Calculated properties

| Formula | Space group | System | Functional | Remark | Result | lab value |
|---|---|---|---|---|---|---|
| tetragonal In2Mn | P4/mmm, no. 123 | - | r2SCAN meta-GGA | - | cell length a 4.757 Å; lattice parameter c 3.012 Å; density 6.933 g cm⁻³; average nearest-neighbor distance ⟨dNN⟩ 2.815 Å; mean interatomic distance between indium and its 10 nearest neighbouring atoms 3.074 Å | - |
| cubic WO2 | Fm-3m, no. 225 | (001) in-plane biaxial strain of +0.5% | DFT (PBEsol) | - | lowest zone-center optical phonon frequency (negative if imaginary) -190.4 1/cm | - |
| monoclinic GdSiO | C2/m, no. 12 | [11-20] axis strained uniaxially by -1% | DFT (PBEsol) | - | net magnetic moment μ 0.00 Bohr magnetons per atom | - |
| A15 PtCr3 | Pm-3n, no. 223 | P = 4.5 GPa | r²SCAN+SOC | - | volume 12.3 Å3/atom | PtCr3 (Pm-3n) at ambient pressure: volume 13.03 Å³/atom (diffraction) |
| tetragonal Pb2HfBaO6 | P4mm, no. 99 | - | mBJ | doubtful | reciprocal of the direction-averaged inverse hole effective mass 0.674 m₀ | - |
| orthorhombic InAl2Y6Mg3 | Immm, no. 71 | - | HSE12s | - | volume 25.5 Å3/atom | - |
| tetragonal Bi3Mg4K2Cs2Sb | I4mm, no. 107 | - | DFT-LDA | - | volume 33.7 Å3/atom | - |
| niggliite (SnPt) | - | (0001) in-plane biaxial strain of -1.5% | PET-OMat-S (machine-learned potential) | - | volume 20.4 Å3/atom | unstrained SnPt (P63/mmc): volume 19.78 Å³/atom (diffraction) |